Within r²SCAN+rVV10, NbTaN$_2$ (Pmm2, #25) is found to have a density of states within about 0.2 eV of the Fermi level of 0.039 states/eV per atom.
NaCl-type LaAs was studied in PBEsol+SOC (remark: doubtful), where its density of states within about 0.2 eV of the Fermi level equals 0.115 states/eV per atom.
PbNiCoMn (F-43m, #216) was studied in DFT-PBE, where its density of states within about 0.2 eV of the Fermi level equals 0.824 states/eV per atom, its mean Fermi velocity equals 3.178 10⁵ m/s, its spin polarisation near the Fermi level equals -42.32 % and its largest spin moment on one atom equals 3.462 μB.
Within PBE+rVV10L, Hg$_2$SrCd (Fm-3m, #225) is found to have a density of states within about 0.2 eV of the Fermi level of 0.507 states/eV per atom and a mean Fermi velocity of 8.460 10⁵ m/s.
Within revPBE, PdPtCo$_2$Si$_2$ (P-4m2, #115) (+3% axial strain in the [001] direction) is found to have a density of states within about 0.2 eV of the Fermi level of 0.537 states/eV per atom.
MoSiC2 (P3m1) (+3% uniaxial strain along [0001]) was studied in DFT-r2SCAN, where its density of states within about 0.2 eV of the Fermi level equals 0.274 states/eV per atom, its mean Fermi velocity equals 3.901 10⁵ m/s, its energy relative to the unstrained cell equals 12.96 meV/atom and its uniaxial stress, positive in tension equals 11.59 GPa.
Within DFT-PBEsol, ZrNbCN (P4/mmm, #123) is found to have a density of states within about 0.2 eV of the Fermi level of 0.360 states/eV per atom, a mean Fermi velocity of 7.846 10⁵ m/s, a shear modulus (Hill average) of 185.4 GPa, a Young's modulus (Hill average) of 458.7 GPa, an elastic constant C11 of 548.8 GPa and an elastic constant C12 of 228.1 GPa.
Within DFT-PBE, NiMo$_5$ (P-6m2, #187) is found to have a density of states within about 0.2 eV of the Fermi level of 1.158 states/eV per atom.
Within SCAN, GeSi$_4$C$_4$Sn (P3m1, #156) (biaxial ε$_∥$ = +2%, (10-10) plane) is found to have a density of states within about 0.2 eV of the Fermi level of 0.117 states/eV per atom.
Within r²SCAN+rVV10, ReWSe$_4$ (P-6m2, #187) (P = 2 GPa) is found to have a density of states within about 0.2 eV of the Fermi level of 0.381 states/eV per atom, a spin polarisation near the Fermi level of 46.05 % and a largest spin moment on one atom of 0.720 μB.
IrRu$_3$ (P-3m1, #164) (biaxial ε$_∥$ = -2%, (11-20) plane) was studied in DFT-r2SCAN, where its density of states within about 0.2 eV of the Fermi level equals 0.768 states/eV per atom, its energy relative to the unstrained cell equals 26.65 meV/atom and its mean in-plane stress, positive in tension equals -15.65 GPa.
Pt$_2$GeSi (P2$_1$/m, #11) was studied in AM05, where its density of states within about 0.2 eV of the Fermi level equals 0.248 states/eV per atom.
Within DFT (LDA), VTaSe$_5$ (I4mm, #107) (P = 1.5 GPa) is found to have a density of states within about 0.2 eV of the Fermi level of 0.642 states/eV per atom.
Within DFT-PBE, BaHfH6 (R-3m) (at 1.5 GPa) is found to have a density of states within about 0.2 eV of the Fermi level of 0.077 states/eV per atom.
Within DFT (LDA), Pb$_4$C$_3$Ge (P3m1, #156) is found to have a density of states within about 0.2 eV of the Fermi level of 0.271 states/eV per atom.
Within r²SCAN+rVV10, NbTaTiC$_3$ (I4mm, #107) (+0.5% axial strain in the [110] direction) is found to have a density of states within about 0.2 eV of the Fermi level of 0.317 states/eV per atom.
Within DFT-PBEsol, VBaO$_2$S (Pmm2, #25) is found to have a density of states within about 0.2 eV of the Fermi level of 0.409 states/eV per atom, a spin polarisation near the Fermi level of 74.94 % and a largest spin moment on one atom of 0.715 μB.
Ti4Ru5Ni (P4/mmm) (-1.5% biaxial strain in the (110) plane) was studied in DFT-PBEsol, where its density of states within about 0.2 eV of the Fermi level equals 0.787 states/eV per atom, its spin polarisation near the Fermi level equals -10.25 %, its largest spin moment on one atom equals 0.541 μB, its energy relative to the unstrained cell equals 8.628 meV/atom and its mean in-plane stress, positive in tension equals -6.882 GPa.
NiFe (R-3m, #166) was studied in DFT-r2SCAN, where its density of states within about 0.2 eV of the Fermi level equals 0.844 states/eV per atom, its mean Fermi velocity equals 3.800 10⁵ m/s, its spin polarisation near the Fermi level equals -68.47 % and its largest spin moment on one atom equals 2.777 μB. In the lab, NiFe (alloy, Fm-3m) shows an ordered moment of 2.6 μB (for Fe, neutron diffuse scattering).
bcc Cr was studied in DFT-r2SCAN (remark: doubtful), where its density of states within about 0.2 eV of the Fermi level equals 0.600 states/eV per atom, its mean Fermi velocity equals 5.663 10⁵ m/s, its shear modulus (Hill average) equals 141.7 GPa, its Young's modulus (Hill average) equals 363.6 GPa, its elastic constant C11 equals 543.3 GPa and its elastic constant C12 equals 147.5 GPa. As measured, Cr (Im-3m) has a shear modulus of 115 GPa (polycrystal, 298 K), a Young's modulus of 279 GPa (293 K), a C11 of 339.8 GPa (bcc, 298 K) and a C12 of 66 GPa (single crystal).
NiCo (R-3m, #166) was studied in revTPSS, where its density of states within about 0.2 eV of the Fermi level equals 1.051 states/eV per atom, its mean Fermi velocity equals 3.552 10⁵ m/s, its spin polarisation near the Fermi level equals -71.24 % and its largest spin moment on one atom equals 1.657 μB. As measured, NiCo (alloy, Fm-3m) has an ordered moment of 1.8 μB (for Co, neutron diffuse scattering).
BiMnTe$_3$ (C2/m, #12) (sheared by +1.5% between the [001] and [010] axes) was studied in DFT (LDA) (remark: doubtful), where its density of states within about 0.2 eV of the Fermi level equals 0.250 states/eV per atom.
SnPbSbCl (Amm2, #38) was studied in DFT (LDA), where its density of states within about 0.2 eV of the Fermi level equals 0.332 states/eV per atom and its mean Fermi velocity equals 6.997 10⁵ m/s.
Within DFT-PBEsol, rock-salt NbC (Fm-3m, #225) is found to have a density of states within about 0.2 eV of the Fermi level of 0.358 states/eV per atom, a mean Fermi velocity of 8.246 10⁵ m/s, a shear modulus (Hill average) of 215.3 GPa, a Young's modulus (Hill average) of 528.3 GPa, an elastic constant C11 of 715.5 GPa and an elastic constant C12 of 125.2 GPa. Experiment gives it a shear modulus of 167 GPa (average shear modulus), a Young's modulus of 455 GPa (nanoindentation), a C11 of 620 GPa (rock salt, single crystal) and a C12 of 200 GPa (rock salt, single crystal).
InPtCe (P-62m, #189) (biaxial ε$_∥$ = +0.5%, (0001) plane) was studied in RPBE+SOC, where its density of states within about 0.2 eV of the Fermi level equals 1.663 states/eV per atom.
Within DFT-PBE, Na2ScBiSb (P4/nmm) (+0.8% biaxial strain in the (001) plane) is found to have a density of states within about 0.2 eV of the Fermi level of 0.804 states/eV per atom.
NiFe$_2$Mo$_2$Si$_4$ (P3m1, #156) was studied in DFT-PBEsol, where its density of states within about 0.2 eV of the Fermi level equals 0.822 states/eV per atom.
Within DFT (LDA), AlRuBi$_2$O$_6$ (P4/mmm, #123) (same cell size and shape as Bi$_2$RuFeO$_6$) is found to have a density of states within about 0.2 eV of the Fermi level of 0.404 states/eV per atom.
Ni$_4$SiGe$_3$ (Pm, #6) (sheared by +1.2% between the [001] and [100] axes) was studied in DFT-PBE, where its density of states within about 0.2 eV of the Fermi level equals 0.284 states/eV per atom.
Cu$_2$Ni$_2$Co (R3m, #160) (P = 15 GPa) was studied in DFT (LDA), where its density of states within about 0.2 eV of the Fermi level equals 0.915 states/eV per atom, its spin polarisation near the Fermi level equals -48.61 % and its largest spin moment on one atom equals 1.411 μB.
Within DFT (LDA), Ni2Ge (P63/mmc) is found to have a density of states within about 0.2 eV of the Fermi level of 0.634 states/eV per atom.
Fe$_2$Mn (Cmme, #67) (biaxial ε$_∥$ = +1.6%, (100) plane) was studied in DFT-PBEsol, where its density of states within about 0.2 eV of the Fermi level equals 1.259 states/eV per atom, its spin polarisation near the Fermi level equals 47.65 %, its largest spin moment on one atom equals 2.188 μB, its energy relative to the unstrained cell equals 4.429 meV/atom and its mean in-plane stress, positive in tension equals 4.367 GPa.